With r2SCAN, we obtain for WTaCSi (P3m1) a density of states within about 0.2 eV of the Fermi level of 0.583 states/eV per atom, a mean Fermi velocity of 3.362 10⁵ m/s, a Drude plasma energy (mean over directions) of 4.049 eV, a Drude plasma energy (in the basal plane) of 3.963 eV, a Drude plasma energy (along c) of 4.215 eV and a resistivity times mean free path, ρλ (mean over directions) of 12.04 10⁻¹⁶ Ω m².
Calculations on the Ga-In compound GaIn2 (Fm-3m) with WC yield a density of states within about 0.2 eV of the Fermi level of 0.522 states/eV per atom.
With PBE, we obtain for hcp silver (P63/mmc) (hexagonal close-packed starting structure) a density of states within about 0.2 eV of the Fermi level of 0.280 states/eV per atom, a mean Fermi velocity of 13.64 10⁵ m/s and an energy relative to the fcc structure of 4.47 meV/atom.
With vdW-DF-C09, we obtain for Pd2BC2 (I4/mmm) a density of states within about 0.2 eV of the Fermi level of 0.414 states/eV per atom.
Calculations on nickeline (NiAs) (P63/mmc) with PBE yield a density of states within about 0.2 eV of the Fermi level of 0.587 states/eV per atom and a mean Fermi velocity of 5.615 10⁵ m/s.
Calculations on titanium nitride (Fm-3m) (same cell size and shape as HfN) with r2SCAN yield a density of states within about 0.2 eV of the Fermi level of 0.556 states/eV per atom and a mean Fermi velocity of 5.719 10⁵ m/s.
Calculations on hcp Tc (P63/mmc) with LAK yield a density of states within about 0.2 eV of the Fermi level of 1.031 states/eV per atom and a mean Fermi velocity of 5.167 10⁵ m/s.
Calculations on Ru3Cu (P-6m2) with PBEsol yield a density of states within about 0.2 eV of the Fermi level of 0.712 states/eV per atom, a mean Fermi velocity of 5.192 10⁵ m/s, a shear modulus (Hill average) of 134.7 GPa, a Young's modulus (Hill average) of 348.0 GPa, an elastic constant C11 of 518.0 GPa and an elastic constant C12 of 183.7 GPa.
As measured, TaB2 (P6/mmm) has a shear modulus of 228 GPa (powder) and a Young's modulus of 550 GPa. With PBEsol, we obtain for hexagonal tantalum diboride a density of states within about 0.2 eV of the Fermi level of 0.333 states/eV per atom, a mean Fermi velocity of 8.816 10⁵ m/s, a shear modulus (Hill average) of 214.8 GPa, a Young's modulus (Hill average) of 526.5 GPa, an elastic constant C11 of 631.3 GPa and an elastic constant C12 of 149.5 GPa.
With WC, we obtain for hexagonal close-packed lanthanum ((10-10) plane strained biaxially by -1.5%) a density of states within about 0.2 eV of the Fermi level of 1.826 states/eV per atom.
With r2SCAN, we obtain for alpha-nickel(II) sulfide (P63/mmc) (under uniaxial strain of -1.6% in the [1-100] direction) a density of states within about 0.2 eV of the Fermi level of 0.633 states/eV per atom, a Drude plasma energy (mean over directions) of 4.434 eV, a resistivity times mean free path, ρλ (mean over directions) of 11.29 10⁻¹⁶ Ω m², an energy relative to the unstrained cell of 0.708 meV/atom and a uniaxial stress, positive in tension of -1.168 GPa.
With r2SCAN, we obtain for auricupride (AuCu3) a density of states within about 0.2 eV of the Fermi level of 0.282 states/eV per atom and a mean Fermi velocity of 9.079 10⁵ m/s.